First-principles data

GGA-PBEsol run on Co4B3 in C2/c, -1.5% axial strain in the [010] direction finished: cell length a = 6.276 Å, lattice constant b = 4.772 Å, c lattice constant = 7.614 Å, density ρ = 7.967 g cm⁻³, avg. NN distance rNN = 1.944 Å, minimum first-shell distance around B = 1.861 Å
GGA-PBE run on Ge3N4 in P31c, +2% uniaxial strain along [0001] finished: uniaxial normal stress (compression negative) = 5.129 GPa
PBE+D3(BJ) run on Mo2W2S5Se3 in Pm, +2.4% axial strain in the [100] direction finished: directional harmonic mean hole mass ⟨1/mh*⟩⁻¹ = 0.746 m0, E_strain = 6.394 meV atom⁻¹, uniaxial normal stress (compression negative) = 4.673 GPa
GGA-PBEsol run on Pb4AuRh in I422 finished: average volume per atom = 23.4 Å3/atom
GGA-PBEsol run on SnMnLa2O6 in C2/m finished: average volume per atom = 13.3 Å3/atom
EAM (force field) run on AlCo8Zr3 in R3m, -3.6% axial strain in the [0001] direction finished: E_strain = 11.32 meV atom⁻¹, uniaxial normal stress (compression negative) = -7.396 GPa
GGA-PBE run on orthorhombic tridymite (SiO2) in C2221, +2% biaxial strain in the (100) plane finished: cell length a = 5.103 Å, lattice constant b = 9.102 Å, c lattice constant = 8.553 Å, density ρ = 2.009 g cm⁻³, avg. NN distance rNN = 1.623 Å, minimum first-shell distance around Si = 1.621 Å; vs lab value: SiO2 (C2221): a = 5.034, b = 8.755, c = 8.212 Å (diffraction, on the paper's own axes); unstrained SiO2 (α-tridymite, C2221): density = 2.26 g/cm³ (natural mineral)
AM05 run on RuCu4 in R-3m (remark: doubtful: it includes the strain energy of another functional's geometry) finished: formation energy = 0.14 eV atom⁻¹
GGA-PBEsol run on B20 RuGe in P2_13, (001)-plane biaxial strain: +1.5% (remark: doubtful: the gap is so narrow that the bands may be crossed or inverted) finished: calculated band-gap energy = 0.03 eV; vs lab value: unstrained RuGe (B20 cubic, P213): band gap = 0.15 eV (ceramic, electrical resistivity)
SevenNet-l3i5 (machine-learned potential) run on Sn4CuAu2Co in P2/m, -0.75% axial strain in the [001] direction finished: E_strain = 0.181 meV atom⁻¹, uniaxial normal stress (compression negative) = -0.381 GPa
GGA-PBE run on CdCuS2 in P-4m2 finished: cell length a = 3.954 Å, c lattice constant = 5.530 Å, density ρ = 4.611 g cm⁻³, avg. NN distance rNN = 2.361 Å, minimum first-shell distance around Cu = 2.303 Å, maximum first-shell bond length around copper = 2.303 Å
GGA-PBEsol run on TlBiS2 (thallium bismuth disulfide) in P-6m2 finished: density ρ = 6.764 g cm⁻³, avg. NN distance rNN = 2.809 Å, cell length a = 3.873 Å, c lattice constant = 9.022 Å, avg. NN distance at the Tl site (2 neighbors) = 2.815 Å